PBE predicts that rock-salt stannous telluride(001) surface [Fm3̄m] (film thickness 12.6 Å) has an ionization energy of 3.94 eV. LDA predicts that IrPd₃ [Pm3̄m] has a volume of 13.9 Å³ per atom. r2SCAN gives a neutral Zn-on-Mg antisite defect (site 1 of 2) in MgZn₂O₃ [P3m1] (supercell size: 36 atoms, reference: pure elements) (remark: doubtful: it includes the strain energy of another functional's geometry) a formation energy of 2.50 eV. EAM (force field) gives Ta₂Mo [Fmmm] (remark: without LO-TO splitting) a highest zone-center phonon of 208 cm⁻¹. PET-MAD-S 1.6+D3(BJ) (machine-learned potential) predicts that Cd4Zn2Te3S3 [C2] has a volume of 27.3 Å³ per atom. HSE06@PBE predicts that an isolated sheet of 3R-moly disulfide (1L) (remark: doubtful: the step to a band edge, which was taken from another method's bands, may not hold here) has a computed band gap of 2.44 eV. WC gives InGaAlP₃(010) surface [Cm] (film thickness 8.0 Å) (remark: doubtful: it includes the strain energy of another functional's geometry) a surface energy of 0.84 J/m². LDA predicts that the (100) surface of Mn₂Sb (dimanganese antimonide) [P4/nmm] (film thickness 9.7 Å) (remark: not the ground state) has a magnetic moment of 1.88 μB per atom. r2SCAN predicts that Rb₂NaCoF₆(110) surface [Fm3̄m] (film thickness 6.1 Å) has an ionization energy of 6.27 eV. PBEsol gives TiPdZn₂ [P4/mmm] a density of states within about 0.4 eV of the Fermi level of 0.761 states/eV per atom. PET-OMat-S (machine-learned potential) gives V₂NbTa₂C₅(010) surface [Immm] (film thickness 8.8 Å) a surface energy of 1.08 J/m². PBEsol predicts that Li₂Pt(112̄0) surface [P6/mmm] (film thickness 8.3 Å) has a surface energy of 0.97 J/m². PBE gives the (10-10) surface of NiAs-type CrSb [P63/mmc] (10.4 Å film) a mean distance to the nearest neighbour of 2.729 Å, a distance between the film's outermost nuclei of 9.291 Å and a shortest distance between two atoms of 2.719 Å. PBEsol predicts that As substituting for Se (5-fold site) in K₂Se₃ (dipotassium triselenide) [Cc] (substitution level 1/18) has a lattice constant a of 7.514 Å, a lattice constant b of 10.43 Å, a lattice constant c of 7.500 Å, a mean distance from the doped site to its 2 nearest neighbours of 2.389 Å and a change in volume per atom of 0.703 %. HSE06@PBE gives an isolated sheet of HfZrS₂Se₂ [C2/m] (2 ML) an ionization energy of 6.15 eV. PET-OMat-S+D3(BJ) (machine-learned potential) predicts that Sn₃SiC₄ [P4̄3m] has a volume of 14.4 Å³ per atom. LDA predicts that delafossite copper indium oxide(101̄0) surface [R3̄m] (film thickness 5.7 Å) (remark: doubtful: it includes the strain energy of another functional's geometry) has a surface energy of 1.48 J/m². PBEsol gives YNb5VSn6 [Cmm2] (remark: doubtful: it includes the strain energy of another functional's geometry) a formation energy of -0.36 eV per atom. rSCAN gives the (110) surface of zinc-blende GaP [F-43m] (13.6 Å film) an electron affinity of 4.38 eV. Experiment gives it an electron affinity of 3.74 eV ((110) face, photoemission ionisation energy less the band gap). PBE predicts that In₃PAs₂ [Imm2] has a highest zone-centre vibration of the computed cell of 292.3 cm⁻¹. WC predicts that the (111) surface of Au [Fm-3m] (16.5 Å film) (remark: doubtful: it includes the strain energy of another functional's geometry) has a surface energy of 0.95 J/m². Experiment gives Au (Fm-3m) a mean surface energy of 1.4 J/m² (solid-vapor). PBE predicts that O substituting for N (site 1 of 4) in HfSi₂N₄ [Cc] (substitution level 1/16) has a lattice constant a of 6.266 Å, a lattice constant b of 9.721 Å, a lattice constant c of 5.703 Å, a mean distance from the doped site to its 2 nearest neighbours of 1.804 Å and a change in volume per atom of 0.516 %. PBEsol gives TaNbAs₂Sb₂ [Cm] a mean distance from Sb to its 6 nearest neighbours of 2.858 Å. PBE+D3 gives an isolated sheet of Ga₂SeS [P6₃mc] (1L) a computed band gap of 2.29 eV. PBEsol+D3(BJ) predicts that the (010) surface of AgCu4Al5 [Cm] (6.1 Å film) (remark: doubtful: it includes the strain energy of another functional's geometry) has a surface energy of 1.97 J/m². PBEsol gives CsBrF(110) surface [I4/mmm] (film thickness 12.1 Å) a surface energy of 0.08 J/m². HSE06 gives an isolated sheet of Hf₂SnS₃Se₃ an ionization energy of 6.45 eV. PBE predicts that Si substituting for N (next to 3 Ge and 1 Sn) in SnGe₂N₄ [Imma] (substitution level 1/16) has a computed gap between filled and empty levels of 0.000 eV. PBE predicts that Mg₂CdZnO₄ [P4/mmm] has a lattice constant a of 4.455 Å and a lattice constant c of 4.456 Å. PBE predicts that a neutral Zr monovacancy in ZrMoN₂ [P6̄m2] (periodic cell with 32 atoms) has a mean outward shift of the defect site's first shell of neighbours of -0.041 Å and a largest shift of a host atom of 0.163 Å. PBEsol predicts that HfCoNiSi₂(100) surface [I4̄m2] (film thickness 5.5 Å) has a magnetic moment of 0.06 μB per atom. PBE gives an isolated sheet of Hf₂Sn₂Te₃SSe₄ a formation energy of -0.68 eV per atom.